DFT results

Q: What does PBE give for Ca2BiNbO6 (I4/m)?
A: The theoretical density is 5.514 g/cc, the mean nearest-neighbour distance is 2.125 Å, the unit-cell edge length a is 5.830 Å, the c is 8.471 Å and the mean distance between the niobium site and the 6 closest atoms is 1.995 Å.

Task: estimate the PBE result for NaP2BiSe6 (P21) (-0.5% biaxial strain in the (001) plane).
Answer: cell volume per atom 26.7 Å³ per atom

Q: What does PET-OMAD-S (machine-learned potential) give for Ga2InNAs2 (P3m1, #156)?
A: The Voigt–Reuss–Hill shear modulus is 21.46 GPa, the polycrystalline Young's modulus (Hill) is 58.55 GPa, the C11 is 88.91 GPa, the C12 is 65.97 GPa, the C13 is 46.56 GPa and the C33 is 161.7 GPa.

Q: What does PBE give for CdCaO2 (P4/mmm, #123) ((001) in-plane biaxial strain of +2.4%)?
A: The calculated E_g (direct) is 1.022 eV.
Experimentally, unstrained Cd0.5Ca0.5O (alloy, Fm-3m) has an optical gap of 2.83 eV.

Q: What does rigid-ion Morse (force field) give for ordered Mg0.5Zn0.5O (P3m1, #156) ((0001) in-plane biaxial strain of +1.6%) (remark: without LO-TO splitting)?
A: The highest Γ-point phonon frequency is 625 cm^-1.

Q: What does r²SCAN give for Al4HfZrC5 (R3m) (+3% biaxial strain in the (0001) plane)?
A: The calculated bandgap energy is 0.00 eV.

Task: estimate the PET-MAD-S 1.6 (machine-learned potential) result for CdZnTe2 (Pmm2) (+1.5% biaxial strain in the (001) plane).
Answer: cell volume per atom 32.1 Å³ per atom

Q: What does PBE+D3(BJ) give for Ba3Si2 (P43212, #96) (remark: without LO-TO splitting)?
A: The highest Γ-point phonon frequency is 343 cm^-1.